Pb2HgSSe2 (P3m1) by DFT (PBEsol) => calculated VBM–CBM gap 0.49 eV
CaHf2Ir2 intermetallic (I4/mmm) by DFT (PBEsol) => lowest zone-centre optic mode frequency (negative when imaginary) 105.7 1/cm, 300 K lattice-scattering resistivity in the basal plane 32.15 uOhm cm, 300 K lattice-scattering resistivity along c 22.23 uOhm cm, λe-ph 0.315, 300 K electron mean free path 7.074 nm
B2NP (P3m1), under biaxial strain of +1.5% in the (11-20) plane by GFN1-xTB (tight binding) => atomic volume 9.2 Å³/atom
HfV3P2 (hafnium vanadium phosphide) (I4mm) by PBEsol+DMFT => maximum long-time d-shell magnetic moment in the paramagnetic phase 0.563 Bohr magnetons, maximum equal-time d-shell moment 1.971 Bohr magnetons, ratio of the quasiparticle effective mass to the band mass 1.324
BaS2 (I4/mcm), +0.5% biaxial strain in the (001) plane by SCAN => calculated VBM–CBM gap 1.78 eV [expt.: BaS2 (C2/c): band gap = 2.72 eV (nanostructure, diffuse reflectance)]
NbCrC2 (P4/mmm) by hybrid DFT (HSE06) => net magnetic moment μ 0.63 μ_B/atom
Zr3NbN4 (zirconium niobium nitride) (Pm-3m), at the lattice parameters of Ti3NbN4 by hybrid DFT (HSE06) => average DOS within approximately ±0.2 eV of the Fermi level 0.258 states/eV per atom
Sn3Te2Se (R32) by optB88-vdW (remark: without LO-TO splitting) => highest-frequency Γ mode without LO–TO splitting 95 1/cm
Nb2GeC MAX phase (P63/mmc) by hybrid DFT (HSE06) (remark: without LO-TO splitting) => highest-frequency Γ mode without LO–TO splitting 634 1/cm
chalcopyrite copper gallium telluride, uniaxially strained by -0.75% along [001] by DFT (r2SCAN) => strain energy per atom 0.232 meV atom⁻¹, σ (uniaxial, tension positive) -0.363 GPa
ordered Mg0.6Hg0.4Se (R3m) by DFT (r2SCAN) => mh* (harmonic average over directions) 0.254 m_0
Ti3MoAl2 intermetallic (P-3m1) by DFT (PBEsol) (remark: doubtful) => ρ(300 K) 64.2 uOhm cm
Au2CuIn (I4/mmm) by DFT (PBEsol) => lowest zone-centre optic mode frequency (negative when imaginary) 66.73 1/cm
In2BiSbSe4 (P2/m), +1.6% biaxial (001) strain at constant perpendicular cell length by DFT (r2SCAN) => lowest zone-centre optic mode frequency (negative when imaginary) -62.36 1/cm
LaPtN (P42/mmc) by BEEF-vdW => ΔEf -0.90 eV atom⁻¹
LaMnSbO6 (P312), -2% biaxial strain in the (10-10) plane by hybrid DFT (HSE06) => calculated VBM–CBM gap 4.14 eV
Y2ZrN3 (P-3m1) by DFT (LDA) => ΔEf -2.16 eV atom⁻¹
rock-salt calcium telluride (Fm-3m), +4.5% biaxial (110) strain at constant perpendicular cell length by OFR2 => calculated VBM–CBM gap 1.79 eV [expt.: unstrained CaTe (Fm-3m): optical gap = 4.1 eV]
ordered MgS0.6Te0.4 (I-4m2) by DFT (LDA) => calculated minimum direct band gap 1.888 eV
La2Rh4NiPdB2 (I4/mmm), uniaxially strained by +3% along [001] by HISS (remark: without LO-TO splitting) => highest-frequency Γ mode without LO–TO splitting 609 1/cm
In4SnO8 (indium tin oxide) (C2/m) by DFT (LDA) (remark: doubtful: it includes the strain energy of another functional's geometry) => ΔEf -1.72 eV atom⁻¹
Ga2Al2BP5 (R3m) by DFT (PBEsol) => ΔEf -0.32 eV atom⁻¹
ordered Sr2Ge0.5Sn0.5 (R-3m) by DFT (PBEsol) => bulk modulus B0 28 GPa
Zn6S5Se (Pmm2) by DFT (r2SCAN) (remark: without LO-TO splitting) => highest-frequency Γ mode without LO–TO splitting 338 1/cm
ZrAg2In intermetallic (F-43m) by PET-OMAD-S (machine-learned potential) (remark: without LO-TO splitting) => highest-frequency Γ mode without LO–TO splitting 181 1/cm
ZrTaNiSi3 (zirconium tantalum nickel silicide) (Amm2) by DFT (LDA) => average DOS within approximately ±0.2 eV of the Fermi level 0.505 states/eV per atom
Pd4Ag3Au (R-3m) by RPA@r2SCAN => ΔEf -0.10 eV atom⁻¹
Mg2SnGeP4 (I-4) by SOGGA11 => me* 0.43 m_0
iron monosilicide (Pm-3m), under biaxial strain of +2% in the (001) plane by DFT (LDA) (remark: doubtful) => average Fermi velocity 1.737 10⁵ m/s
WMn2Pt (P4/mmm), -0.8% uniaxial strain along [110] by DFT (PBEsol) => atomic volume 12.9 Å³/atom
AgCu2Ga (P4/mmm) by r2SCAN-L => average DOS within approximately ±0.2 eV of the Fermi level 0.296 states/eV per atom, average Fermi velocity 10.60 10⁵ m/s
YNi2Al (P4/mmm) by DFT (PBEsol) => ΘD (elastic) 339.9 K